DFT results

| Compound | Symmetry | System | Method | Remark | Result | observed |
|---|---|---|---|---|---|---|
| Mo₃W₅N₈ | C2/m, No. 12 | - | PBEsol | - | formation energy -0.5 eV/atom | - |
| ZrMnIn₃ | P2/m, No. 10 | - | HSE06 | not the ground state | magnetic moment per atom 0.8 μB per atom | - |
| VFePtPd (100) surface | I4̄m2, No. 119 | film thickness 3.8 Å | HSE06 | - | average DOS within approximately ±0.2 eV of the Fermi level 0.442 states/eV per atom; spin polarisation near the Fermi level -28.22 %; maximum atom-resolved spin moment 3.582 μ_B | - |
| Ta₂Mo₃ (0001) surface | R3̄m, No. 166 | film thickness 18.5 Å | EAM (force field) | - | surface formation energy 2.7 J/m^2 | - |
| Sc2PAs | R-3m | neutral Li interstitial, 28-atom cell | r2SCAN+D3(BJ) | - | average DOS within approximately ±0.4 eV of the Fermi level 0.138 states/eV per atom | - |
| Ti5NbC3N3 | P3m1 | - | HISS | - | average DOS within approximately ±0.4 eV of the Fermi level 0.266 states/eV per atom | - |
| Au₆Ag₂In | C2/m, No. 12 | - | PBEsol | - | average volume per atom 17 Å3/atom | - |
| CaCuSn | P-62m | (10-10) surface, 6.4 Å film | r2SCAN | - | computed band-gap energy 0.0 eV | - |
| GdSnO | P4/nmm, No. 129 | - | PBEsol | doubtful | average DOS within approximately ±0.4 eV of the Fermi level 0.285 states/eV per atom | - |
| Co3AuSn2 | P-3m1 | - | MACE-MPA-0 (machine-learned potential) | - | formation energy 0.1 eV/atom | - |
| VMo4GeSi2 | I4/mcm | (101) surface, 4.3 Å film | r2SCAN | - | surface formation energy 2.1 J/m^2 | - |
| Mn3SnC | Cmcm | - | BEEF-vdW | - | average DOS within approximately ±0.4 eV of the Fermi level 0.671 states/eV per atom; spin polarisation near the Fermi level -28.63 %; maximum atom-resolved spin moment 2.792 μ_B | Mn3SnC (cubic antiperovskite, Pm-3m): ordered moment 2.4 μB (powder, for Mn, neutron diffraction) |
| Nb₅Mo₄Fe | P4/mmm, No. 123 | - | r2SCAN | - | average DOS within approximately ±0.2 eV of the Fermi level 0.649 states/eV per atom; spin polarisation near the Fermi level 9.87 %; maximum atom-resolved spin moment 1.910 μ_B | - |
| GeP | - | Si substituting for P in a sheet, 1 in 18 | SevenNet-0+D3(BJ) (machine-learned potential) | - | ΔE_sub 0.9 eV | - |
| PtNi₂Si₃ (112̄0) surface | R3m, No. 160 | film thickness 5.6 Å | r2SCAN+rVV10 | - | average DOS within approximately ±0.2 eV of the Fermi level 0.408 states/eV per atom | - |
| YTi₃Pd₁₂ | P4/mmm, No. 123 | neutral antisite Pd on the Ti sublattice (PdTi) (site 1 of 2), 32-atom supercell | mBEEF | - | average DOS within approximately ±0.4 eV of the Fermi level 0.589 states/eV per atom | - |